Q: What does SCAN give for Cs2AgGaCl6 in P-3m1 (+1.6% uniaxial strain parallel to [0001])?
A: The electron effective mass m* is 0.79 m_e.

Q: What does PBEsol give for L12 PtPd3 in Pm-3m?
A: The elastic stiffness coefficient c44 is 95.39 GPa, the Poisson's ratio (Voigt–Reuss–Hill average) is 0.376, the polycrystalline longitudinal sound velocity is 4.721 km/s, the aggregate shear-wave velocity VS is 2.107 km/s and the Debye temperature ΘD from the average sound velocity is 290.0 K.

Q: What does SevenNet-l3i5 (machine-learned potential) give for GaSc3N4 in Pmm2?
A: The volume is 13.0 Å^3/atom.

Q: What does r2SCAN give for a sheet of MoReS4 (on the lattice of MoReSe4)?
A: The electronic DOS in a window of about ±0.2 eV centered on the Fermi energy is 0.412 states/eV per atom.

Task: estimate the CHGNet 0.3.0 (machine-learned potential) result for L10 AuCu in P4/mmm.
Answer: volume 15.0 Å^3/atom
Measurements on it find a volume of 14.39 Å³/atom (diffraction).

Q: What does TPSS give for SbNbO4 in P2_1/c (remark: doubtful: it includes the strain energy of another functional's geometry)?
A: The total-energy difference E − E_Cmmm is -164.0 meV/atom.

Q: What does PBEsol give for zinc-blende ZnS (under biaxial strain of -1.5% in the (001) plane)?
A: The crystallographic density Dx is 4.264 g cm⁻³, the average nearest-neighbor distance is 2.310 angstrom, the shortest S–neighbor distance in the first coordination shell is 2.310 angstrom, the longest center-to-vertex distance in the S coordination polyhedron is 2.310 angstrom and the relative change in the (001) interplanar spacing is 1.843 %.
Measurements on unstrained ZnS (cubic, F-43m) find a density of 4.079 g/cm³ (single crystal, 302 K).

Task: estimate the HSEsol result for tetragonal PbTiO3 in P4mm (+1.2% uniaxial strain along [100]).
Answer: calculated Eg^dir 3.792 eV

Q: What does rVV10 give for WReSe2Te2 in P3m1?
A: The magnetic moment per atom is 0.11 Bohr magnetons per atom.

Q: What does PBE give for TmV2Fe10 in Immm?
A: The lattice constant a is 4.672 angstrom, the unit cell dimension b is 8.385 angstrom and the lattice parameter c is 8.465 angstrom.

Q: What does PET-MAD-S 1.6+D3(BJ) (machine-learned potential) give for In4TeSe2S in P3m1 (remark: without LO-TO splitting)?
A: The highest optical phonon frequency at Γ is 263 cm^-1.

Task: estimate the HSE06 result for ScIn2GaO6 in R3 (-2.4% uniaxial strain along [11-20]).
Answer: calculated Eg^dir 4.425 eV